Calculated properties

crystal  symmetry  system  method  calculated energy gap [eV]  experiment
Rb2KNbO4  I-42m  -  HSE  4.69  -
C12H12N2Te2  P-1  under uniaxial strain of +3% in the [001] direction  rVV10  1.07  -
BaScLiSSe2  Cmcm  -  HSE  2.13  -
NbPtIn  P-62m  constrained to the ZrPtIn lattice  r²SCAN  0.00  -
MgCdScN  P2/m  -  AM05  0.00  -
LiGaS2  I-42d  -  HSE  4.25  LiGaS2 (Pna21): band gap 3.93 eV (300 K, optical absorption)
TiIr4Cu  F-43m  -  GGA-PBEsol  0.00  -
bismuth selenoiodide  P21/m  (100) biaxial strain, ε = +1%  DFT-LDA  1.09  unstrained BiSeI (Pnma): band gap 1.31 eV (single crystal, optical measurement)